Calculated properties

1. Al<sub>2</sub>NbPt<sub>8</sub> (space group C2/m): r2SCAN resistivity times mean free path along worst axis 27.5 ×10⁻¹⁶ Ω m²
2. C<sub>30</sub>H<sub>36</sub>B<sub>2</sub>O<sub>4</sub> (space group P-1): r²SCAN+rVV10 energy above hull 143 meV/atom, cohesive energy 4.95 eV/atom, density 1.32 g/cm³
3. Cs3BiU2S9 (space group P-3m1): r²SCAN + spin-orbit coupling valence spin splitting 0.00 meV, valence spin splitting coefficient α 0.00 eV Å, conduction spin splitting 0.00 meV, conduction spin splitting coefficient α 0.00 eV Å
4. Cl<sub>6</sub>RbSnV (space group P312): r²SCAN+U+rVV10 volume 30.9 Å³/atom
5. La<sub>2</sub>Na<sub>3</sub>PuS<sub>6</sub> (space group C2/m): r²SCAN+rVV10 shifted to the HSE06 gap refractive index at 589 nm (nearly perpendicular to the ab plane) 2.11, refractive index at 589 nm (along b) 2.28, refractive index at 589 nm (at 3° from a) 2.29
6. CSe<sub>2</sub>TaV (space group P3m1): r²SCAN+rVV10 magnetic moment 0.00 μB/atom
7. beta-diantimony tritelluride: r²SCAN+rVV10 electrons per atom (filled shells, Sb 5s) 1.9, band centre from the Fermi level (filled shells, Sb 5s) -9.28 eV, electrons per atom (filled shells, Sb 5p) 2.9, band centre from the Fermi level (filled shells, Sb 5p) -3.82 eV, electrons per atom (filled shells, Te 5s) 1.9, band centre from the Fermi level (filled shells, Te 5s) -11.64 eV
8. Al<sub>4</sub>Au<sub>7</sub>Y<sub>3</sub> (space group C2/m): r2SCAN interband ε2 (3 eV) 8.3, interband ε2 (5 eV) 7.7
9. AlBr<sub>3</sub>H<sub>6</sub>N<sub>2</sub> (space group C2/m): r²SCAN+rVV10 mean Bader basin volume (Al) 4.3 Å³, mean Bader basin volume (N) 14.8 Å³, mean Bader basin volume (H) 3.5 Å³, mean Bader basin volume (Br) 36.8 Å³
10. AlBaCu<sub>2</sub>Se<sub>4</sub> (space group I222): r²SCAN+rVV10 permittivity at 633 nm (ε1) 4.8, permittivity at 633 nm (ε2) 1.1
11. AlLa<sub>16</sub>Mg<sub>3</sub>Ni<sub>4</sub> (space group R3m): r2SCAN electrons per atom (filled shells, Al 3p) 2.4, band centre from the Fermi level (filled shells, Al 3p) -1.61 eV
12. Br<sub>6</sub>LiPbPu (space group P-31c): r²SCAN+rVV10 shifted to the HSE06 gap refractive index at 589 nm (across c) 1.94, refractive index at 589 nm (along c) 1.92
13. AlB<sub>2</sub>Hf<sub>2</sub>Rh<sub>5</sub> (space group P4/mbm): r2SCAN reflectance (450 nm) 44 %, reflectance (550 nm) 49 %, reflectance (633 nm) 51 %, reflectance (650 nm) 52 %
14. GaIrMnRu (space group F-43m): r2SCAN elastic constant (C11) 351 GPa, elastic constant (C12) 173 GPa, elastic constant (C44) 153 GPa
15. O<sub>8</sub>P<sub>2</sub>RbW (space group P2<sub>1</sub>/c): r²SCAN+U formation energy -2.43 eV/atom
16. NiIr2 (space group C2/m): r2SCAN calculated band gap 0.00 eV
17. RbCr5Te8 (space group C2/m): HSE06 calculated gap of one spin 1.42 eV
18. Ag<sub>3</sub>C<sub>6</sub>K<sub>2</sub>N<sub>6</sub>Na (space group P-31m): r2SCAN volume 19.8 Å³/atom [measured: volume = 20.51 Å³/atom (diffraction)]
19. Sr6P3O (space group Cmc21): r²SCAN+rVV10 mean Bader charge (Sr) 1.37 e, mean Bader charge (P) -2.22 e, mean Bader charge (O) -1.56 e
20. AlN (space group P42/mnm): r2SCAN volume 10.8 Å³/atom [measured: AlN (P63mc): volume = 10.43 Å³/atom (diffraction)]
21. Cs3InBi2 (space group Ibam): r²SCAN+rVV10 bulk modulus 11 GPa
22. Sr2Ir3InGa4 (space group P-4m2): r2SCAN reflectance (450 nm) 57 %, reflectance (550 nm) 56 %, reflectance (633 nm) 58 %, reflectance (650 nm) 59 %
23. BiO<sub>8</sub>V<sub>2</sub>Y (space group I-4m2): r²SCAN shifted to the HSE06 gap + spin-orbit coupling onset of direct absorption at 1 per μm 4.11 eV, calculated onset above band gap 0.12 eV, onset of direct absorption at 10 per μm 4.22 eV, direct absorption at 589 nm 0.00 per μm, efficiency of an ideal solar cell 0.5 μm thick by direct absorption 0.0 %
24. wolframite InTaO4 (space group P2/c): r²SCAN shifted to the HSE06 gap refractive index at long wavelengths 2.06, electronic permittivity 4.23, refractive index at 589 nm 2.10, birefringence at long wavelengths 0.063, birefringence at 589 nm 0.068, Abbe number 36